Calculated properties

Mg2Si (space group Fm-3m) | PBE | V/N 21.5 Å³/atom; vs expt.: volume = 21.34 Å³/atom (diffraction)
monoclinic ZnB₁₂O₁₄(OH)₁₀ (space group P2₁/c, No. 14) | HSE06 | calculated band-gap energy 7.89 eV
K2NiF4-type Ba₂ZrS₄, geometry from r2SCAN plus rVV10 nonlocal correlation | B3LYP | calculated smallest direct band-gap energy E_g,dir 1.96 eV
franklinite (ZnFe₂O₄) | r²SCAN+D3 | a-axis lattice constant 8.403 Å; vs expt.: a = 8.441 Å (spinel, X-ray powder diffraction)
rock-salt EuTe (space group Fm-3m) | B3LYP | ΔH_f -2.00 eV/atom; vs expt.: formation enthalpy = -389.9 kJ/mol (rock-salt, 298 K)
scheelite-type SrMoO₄ | HSE06 | calculated band-gap energy 5.41 eV
B20 MnSi (space group P213) | PBE | V/N 11.5 Å³/atom; vs expt.: volume = 11.84 Å³/atom (diffraction)
orthorhombic Ba₈Sn₄S₁₅ (space group Pca2₁, No. 29) | revPBE | V/N 31.3 Å³/atom
orthorhombic NdGaO₃ (space group Pnma, No. 62) | revPBE (remark: 4f levels left out) | calculated smallest direct band-gap energy E_g,dir 3.39 eV; vs expt.: smallest direct gap = 6.29 eV (generalized ellipsometry)
monoclinic Li(H₂SeO₃)(HSeO₃) (space group Pc, No. 7) | SCAN | V/N 10.7 Å³/atom; vs expt.: volume = 10.77 Å³/atom (diffraction)
monoclinic Na₂IrO₃ (space group C2/m, No. 12) | revTPSS (remark: the same as without the splitting, since it is a metal in revTPSS) | highest phonon frequency as q → 0 including the nonanalytic term 545 cm-1
rock-salt MnO | PBE+U (remark: in its own antiferromagnetic order) | net magnetic moment μ 0.00 μB/atom
inverse spinel CoGa₂O₄ (space group Imma, No. 74) | BLYP | ΔH_f -1.52 eV/atom
hexagonal La2O3 (space group P-3m1) | B3LYP | calculated band-gap energy 5.69 eV; vs expt.: band gap = 6.0 eV (indirect, approximate)
vacancy-ordered layered perovskite Cs₃Bi₂Br₉ | vdW-DF2 | a-axis lattice constant 8.167 Å | lattice parameter c 10.138 Å; vs expt.: a = 7.985 Å (layered vacancy-ordered triple perovskite, powder XRD)
Fe3C-type Pd₃Si | PBEsol | ΔH_f -0.65 eV/atom; vs expt.: formation enthalpy = -253 kJ/mol (298 K)